First-principles data

crystal  space group  system  method  remark  mean electron effective mass [m_e]  observed
CGeSi$_{14}$  P$\bar{4}$m2, tetragonal  -  r²SCAN  -  0.31  -
In4BP5  Cm  +2% biaxial strain in the (001) plane  r²SCAN  -  0.30  -
WMo$_3$S$_7$Se  P3m1, trigonal  (0001) biaxial strain, ε$_∥$ = +2%, ε$_⊥$ = 0  vdW-DF-C09  doubtful: the gap is so narrow that the bands may be inverted  0.61  -
SrHgPBr  Pmm2, orthorhombic  -  PBE+D3(BJ)  -  0.28  -
CsRbF2  P4/mmm  -  mBJ  -  0.73  -
anatase-type zirconia  -  -  PBEsol  -  0.61  -
manganese(II,III) oxide  Fdd2, orthorhombic  -0.8% uniaxial strain parallel to [001]  PBEsol  -  1.47  -
InGaSTe  Pmn2$_1$, orthorhombic  -  rSCAN  -  0.26  -
LiC  Immm  -2.25% biaxial strain in the (100) plane, other dimensions held  GLLB-SC  doubtful  0.74  -
BaHfSi3O9  P-6c2  -0.8% biaxial strain in the (0001) plane  PBEsol  -  0.52  -
Ba$_2$TiSnO$_6$  P4/mmm, tetragonal  -  PBEsol  doubtful  0.65  -
Ge$_2$SSe  Pmn2$_1$, orthorhombic  (010) biaxial strain, ε$_∥$ = +2.4%, ε$_⊥$ = 0  rev-vdW-DF2  -  0.28  -
TiSiC2  P3m1  -  revTPSS  doubtful  1.01  -
Sc$_2$InN$_3$  P$\bar{3}$m1, trigonal  -2% uniaxial strain parallel to [0001]  PBE  -  0.54  -
Mo4S3Se4Te  Cm  -0.8% uniaxial strain along [010]  PBE+D3(BJ)  doubtful  0.58  -
defect chalcopyrite cadmium gallium selenide  I$\bar{4}$, tetragonal  +1.5% equibiaxial strain in (001)  LDA  -  0.12  unstrained CdGa2Se4 (I-4): electron mass 0.14 m_e (single crystal, 13 K, analysis of measured exciton spectra)
h-boron nitride  -  +1.6% uniaxial strain parallel to [11$\bar{2}$0]  rev-vdW-DF2  -  0.52  -
hexagonal La2O3  P-3m1  +1.5% biaxial strain in the (10-10) plane, other dimensions held  PBEsol  doubtful  1.29  -
BiSbS$_3$  -  freestanding sheet, both in-plane lattice constants changed by +6%  LDA  doubtful: the gap is so narrow that the bands may be inverted  0.15  -
HfGeSi$_2$O$_8$  P2/m, monoclinic  -  PBE  -  0.56  -
β-ZnP2  P21/c  -  PBE  -  0.27  -
ScAlIn$_2$O$_6$  R3, rhombohedral  -1.2% equibiaxial strain in (10$\bar{1}$0)  r²SCAN  -  0.35  -
lutetium niobate  P2$_1$, monoclinic  -  PBE  -  1.74  -
Li$_3$Ag$_2$F$_5$  Immm, orthorhombic  -1.6% equibiaxial strain in (001)  r²SCAN  -  0.96  -
ScGa$_2$BP$_4$  Pm, monoclinic  P = 4 GPa  GLLB-SC  -  0.56  -
perovskite magnesium metagermanate  Pnma, orthorhombic  +3% uniaxial strain parallel to [001]  PBE+D3  -  0.34  -
YTlBr4  Cmmm  -  MS2  -  0.86  -
Si$_2$GeO$_6$  C222, orthorhombic  +2% equibiaxial strain in (100)  PBEsol  -  0.54  -
RbLiTa$_2$O$_6$  R32, rhombohedral  -  GLLB-SC  -  0.60  -
Zn$_2$SnGeO$_6$  R3, rhombohedral  (0001) biaxial strain, ε$_∥$ = +2.25%, ε$_⊥$ = 0  PBE  -  0.17  -
Ba$_5$Cl$_2$Br$_8$  P4/n, tetragonal  -  r2SCAN+rVV10  -  0.68  -
InGa$_2$AlSb$_4$  Pmm2, orthorhombic  (001) biaxial strain, ε$_∥$ = -2.4%, ε$_⊥$ = 0  PBEsol  doubtful  0.03  -